Simulation summary

## alpha-Zn2V2O7 [C2/c]
r²SCAN results
cell parameter a: 7.469 Å
lattice parameter b: 8.263 Å
c-axis lattice parameter: 10.10 Å
ρ_calc: 3.950 g/cc
average distance from each atom to its closest neighbor: 1.741 Å
conventional unit cell angle β: 111.6 deg
experiment: a = 7.434, b = 8.325, c = 10.095 Å (powder X-ray diffraction, on the paper's own axes)

## RbCoGaF6 [P-31c]
WC results
remark: doubtful: it includes the strain energy of another functional's geometry
configurational energy (P312 ordering taken as zero): -0.064 meV/atom

## Be4MgTe5 [I-4m2]
mBJ results
hole effective mass (harmonic mean over directions): 0.468 m₀
median energy of optical excitations: 5.681 eV

## Mg₃Pd₄Hg₂ [P3̄m1, No. 164]
r2SCAN-L results
mean atomic volume: 17.3 Å³/atom

## Rb₅CuAs₂ [R3̄m, No. 166]
r²SCAN results
hole effective mass (harmonic mean over directions): 1.304 m₀

## CaBrCl [Cmmm, No. 65]
rev-vdW-DF2 results
mean atomic volume: 30.6 Å³/atom

## Ga₂Al₂NP₃ [Cm, No. 8], (100) biaxial strain, ε = -1%
r²SCAN results
effective mass of electrons: 0.33 m₀

## ScNi₂Pt₂Au [Imm2, No. 44], (001) biaxial strain, ε = +0.8%
HSE06 results
calculated band gap: 0.00 eV

## Sr₂Fe₃O₅ [Cmmm, No. 65], moments aligned ferromagnetically
r²SCAN results
calculated band gap: 0.00 eV

## filled beta-cristobalite-type CsTaN₂
PET-OMat-S (machine-learned potential) results
remark: without LO-TO splitting
highest Γ-point phonon frequency: 1097 cm⁻¹

## GaBPAs [R3m, No. 160]
PET-MAD-S 1.6 (machine-learned potential) results
remark: without LO-TO splitting
highest Γ-point phonon frequency: 705 cm⁻¹

## Ti₃MoRu₃Co [P4mm, No. 99], (100) biaxial strain, ε = +3%
TM results
net magnetic moment μ: 0.21 μB/atom

## 1T-HfSe₂, [11̄00] axis strained uniaxially by +1.5%
r2SCAN+D3(BJ) results
hole effective mass (harmonic mean over directions): 0.553 m₀
energy relative to the unstrained structure: 2.020 meV/atom
σ (uniaxial, tension positive): 1.769 GPa

## Mg3Y3Hg3TlIn2 [Imm2], +2.25% shear strain between [010] and [001]
N12 results
density of states within about 0.4 eV of the Fermi energy: 0.336 states/eV per atom

## Sr₃In₂Cu₂O₅Se₂ [I4/mmm, No. 139]
N12 results
remark: doubtful: it includes the strain energy of another functional's geometry
formation enthalpy: -1.60 eV atom⁻¹

## cubic perovskite KZnF₃, (110) biaxial strain, ε = -1.2%
PBEsol results
ε(0): 9.3
experiment: unstrained KZnF3 (Pm-3m): static permittivity = 8.6 (single crystal, infrared reflectivity at room temperature)

## Sr₃Fe₂O₄Cl₂ [I4/mmm, No. 139]
r2SCAN+rVV10 results
formation enthalpy: -2.45 eV atom⁻¹

## Ge₃SSe₅ [P31m, No. 157]
r2SCAN+D3(BJ) results
bulk elastic modulus: 38 GPa

## K₃GaH₂F₄ [C2/m, No. 12]
PBEsol results
remark: without LO-TO splitting
highest Γ-point phonon frequency: 1769 cm⁻¹

## MgZnGe [P6₃/mmc, No. 194]
PBEsol results
density of states within about 0.2 eV of the Fermi energy: 0.247 states/eV per atom

## RbB₃S₅ [P1, No. 1], at the lattice parameters of KB₃S₅
r²SCAN results
effective mass of electrons: 1.01 m₀

## MnCoPt2Ni2 [P2/m]
PET-OMat-S (machine-learned potential) results
softest optical mode frequency at q = 0 (negative if unstable): 65.20 cm⁻¹

## CdHgSe₂ [Imma, No. 74]
r2SCAN+SOC results
remark: doubtful: it includes the strain energy of another functional's geometry
configurational energy (P4/mmm ordering taken as zero): -2.867 meV/atom

## SnGe₂SiO₈ [Cmmm, No. 65]
rigid-ion Morse (force field) results
softest optical mode frequency at q = 0 (negative if unstable): 120.2 cm⁻¹

## HfMoSnS₆ [Cm, No. 8]
r2SCAN+D3(BJ) results
ρ_calc: 5.128 g/cc
average distance from each atom to its closest neighbor: 2.470 Å
cell parameter a: 13.11 Å
lattice parameter b: 3.505 Å
c-axis lattice parameter: 8.528 Å
conventional unit cell angle β: 104.7 deg

## CsTl₂NbTe₄ [I4̄2m, No. 121]
HSE06 results
ρ_calc: 5.760 g/cc
average distance from each atom to its closest neighbor: 2.963 Å
cell parameter a: 8.396 Å
c-axis lattice parameter: 9.366 Å
mean first-shell distance at the Te site: 2.603 Å

## δ-Pd2Al3 [P-3m1]
HSE06 results
density of states within about 0.2 eV of the Fermi energy: 0.199 states/eV per atom
shear modulus (VRH average): 74.65 GPa
Hill-averaged Young's modulus: 189.9 GPa
C11: 233.2 GPa
C12: 92.27 GPa
C13: 80.57 GPa

## La₂PtAs₂ [P6₃/mmc, No. 194], (0001) biaxial strain, ε = +3%
PBEsol results
density of states within about 0.2 eV of the Fermi energy: 0.096 states/eV per atom
energy relative to the unstrained structure: 24.71 meV/atom
mean in-plane stress (negative in compression): 5.246 GPa

## MnHgF₂ [C2/m, No. 12]
MGGAC results
largest atomic spin magnetic moment: 4.641 μB

## In₄Se₅S₃ [Cm, No. 8], Cm ordering, 44% unlike pairs
vdW-DF2 results
remark: doubtful: it includes the strain energy of another functional's geometry
formation enthalpy: -0.30 eV atom⁻¹

## MoAsP [Pca21], -1% biaxial strain in the (001) plane
HSE06 results
mean atomic volume: 15.3 Å³/atom

## AlB5N4P2 [P-6m2]
rSCAN results
calculated direct band gap: 1.254 eV